monoclinic SnSrTe2 (Cm, monoclinic); HSE06; ρ_calc 5.315 g cm⁻³; mean nearest-neighbor separation 3.062 Å; lattice parameter along the a axis 6.614 Å; lattice parameter b 6.545 Å; c 6.662 Å; lattice angle β of the conventional cell 90.74 °
MgLaCu2Zn2 (P-3m1), on the lattice of MgLaAu2Zn2; r2SCAN (remark: without LO-TO splitting); highest phonon wavenumber at q = 0 (without LO–TO splitting) 208 cm^-1
tetragonal FeNiPt2 (P4/mmm, tetragonal), ε_biax = +0.5% in the (001) plane; r2SCAN; net magnetization 1.29 μB per atom
rhombohedral GaTe (R-3m, rhombohedral), under uniaxial strain of +1.5% in the [11-20] direction; rVV10 (remark: without LO-TO splitting); highest phonon wavenumber at q = 0 (without LO–TO splitting) 264 cm^-1; vs measured: unstrained GaTe (C2/m): highest zone-centre phonon = 284 cm⁻¹ (Raman scattering)